Computed values

compound	symmetry	system	experiment	functional	remark	result
Hf₂TiN₃	C2/m, #12	-	-	DFT-LDA	-	density of states within about 0.4 eV of the Fermi level 0.376 states/eV per atom
Sr₂AlTaO₆	C2/m, #12	-	-	GGA-PBEsol	-	lattice constant a 9.526 Å; lattice constant b 5.500 Å; lattice constant c 5.500 Å
laurionite-type HPbOBr	-	(100) facet, d_slab = 10.9 Å	-	DFT-LDA	doubtful: the cell isn't fully relaxed	ionization potential 6.82 eV
Ga₃P₂As	Cm, #8	neutral gallium-on-arsenic antisite defect (site 1 of 2), 36-atom cell, chemical potentials of the pure elements	-	PET-OMat-S (machine-learned potential)	-	defect formation energy 2.06 eV
4Ha-NbSe₂	-	two-dimensional crystal, 5-layer	-	PBE+D3(BJ)	-	cleavage energy 0.65 J/m²
BiSb	-	(11-20) film, about 9 Å thick	-	GGA-PBEsol	-	ionization potential 4.27 eV
Cu₄NH	P4̄2m, #111	neutral nitrogen vacancy, (001) biaxial strain ε = +1.2%, 24-atom cell, relative to the pure elements	-	vdW-DF2	doubtful: it relaxed to a cell whose proportions differ from the given one's by over 8%	defect formation energy -0.81 eV
Pd	Fm-3m	(110) surface, 9.7 Å film	Pd (fcc, Fm-3m): mean surface energy 2.1 J/m²	revPBE	doubtful: it includes the strain energy of another functional's geometry	surface energy 1.43 J/m²
Pt₂Si	I4/mmm, #139	-	a = 3.933, c = 5.91 Å, density 16.268 g/cm³ (X-ray)	GGA-PBEsol	-	lattice constant a 3.929 Å; lattice constant c 5.946 Å; density 15.13 g/cm³; mean distance to the nearest neighbour 2.464 Å; shortest distance between two atoms 2.464 Å
beta-GaS	-	two-dimensional crystal, 3-layer	bulk GaS (P63/mmc): smallest direct gap 2.92 eV (modulated reflectance at room temperature)	HSE	-	calculated smallest direct gap 2.949 eV
HfZrCN	P4/mmm, #123	neutral interstitial boron, simulation box of 32 atoms	-	GGA-PBEsol	-	largest shift of a host atom 0.445 Å
CsCuCl₂Br	Cmcm, #63	(100) facet, d_slab = 10.8 Å	-	PET-OMat-S (machine-learned potential)	-	surface energy 0.11 J/m²
In₅NP₂As₂	R3m, #160	-	-	GGA-PBE	-	lattice constant a 4.156 Å; lattice constant c 51.13 Å; density 5.210 g/cm³; mean distance to the nearest neighbour 2.489 Å; shortest distance between two atoms 2.188 Å
CrPtTe₂	P3̄m1, #164	(112̄0) facet, d_slab = 8.4 Å	-	HSEsol	doubtful: this k-mesh is coarse for a metal	work function 4.78 eV
W3MoTe3Se5	Pm	-	-	PBE+D3(BJ)	doubtful	β of the conventional cell 93.35 °
La₂Si₂O₇	P2₁/m, #11	nitrogen dopant on an oxygen site (site 4 of 5), 1 of 28 replaced	-	GGA-PBEsol	-	substitution energy 5.60 eV
Ta₅AuS	F4̄3m, #216	-	-	LAK	-	density of states within about 0.4 eV of the Fermi level 0.480 states/eV per atom
MnP-type CrP	Pnma	(100) surface, 5.3 Å film	-	GGA-PBEsol	doubtful	surface energy 2.87 J/m²
alpha-MoSi2	I4/mmm	-	-	r²SCAN	-	density of states within about 0.2 eV of the Fermi level 0.072 states/eV per atom
MgSiO3	-	(001) film, about 7 Å thick	-	WC	-	calculated smallest direct gap 3.292 eV
TiMoSe₄	P6̄m2, #187	neutral selenium vacancy (next to 3 Ti), simulation box of 24 atoms	-	PBE+D3(BJ)	-	mean outward shift of the defect site's first shell of neighbours 0.253 Å; largest shift of a host atom 0.611 Å
HfNbC₂	R3̄m, #166	(112̄0) facet, d_slab = 8.0 Å	-	rev-vdW-DF2	-	work function 3.93 eV
IrPtSi2	P21/m	(010) surface, 3.6 Å film	-	GGA-PBEsol	-	work function 4.73 eV
CdI2-type MgCl₂	-	two-dimensional crystal, 3-layer	-	rVV10	-	electron affinity 2.57 eV